PH2F3 in Cmcm, at 1 GPa
functional: PBEsol+D3
volume: 9.9 Å³ per atom

YZr2N3 in I4/mmm, +1% equibiaxial strain in (001)
functional: DFT (PBEsol)
remark: without LO-TO splitting
top optical phonon: 519 cm⁻¹

C3IN in P21/m, 3 GPa
functional: r²SCAN0
calculated band gap: 4.48 eV

NiAs-type ScTe in P63/mmc, +1% equibiaxial strain in (11-20)
functional: OFR2
volume: 25.2 Å³ per atom

RuAl5 in P-62m
functional: PBEsol+DMFT
largest lasting moment of a d shell in the paramagnet: 0.046 μB
largest instantaneous moment of a d shell: 1.424 μB
mass enhancement of the quasiparticles: 1.039

NaBeAs in P63/mmc
functional: PET-MAD-S 1.6+D3(BJ) (machine-learned potential)
volume: 18.1 Å³ per atom
observed: volume 18.85 Å³/atom (diffraction)

Pb2ZrTaO6 in R3m
functional: SevenNet-0 (machine-learned potential)
energy of formation: -2.28 eV per atom

V4WRu in Cmmm, -3% equibiaxial strain in (001)
functional: hybrid DFT (HSE06)
calculated band gap: 0.00 eV

ScAsO3 in R3m
functional: SevenNet-0+D3(BJ) (machine-learned potential)
lowest optical phonon at the zone centre (negative if imaginary): 143.0 cm⁻¹

YHfCu2 in P4/mmm
functional: DFT (PBEsol)
remark: without LO-TO splitting
top optical phonon: 166 cm⁻¹

Ge9C in R3m, -1.6% axial strain in the [0001] direction
functional: hybrid DFT (HSE06)
volume: 20.5 Å³ per atom

GaPOSe2S in P1
functional: MACE-MPA-0 (machine-learned potential)
bulk modulus: 22 GPa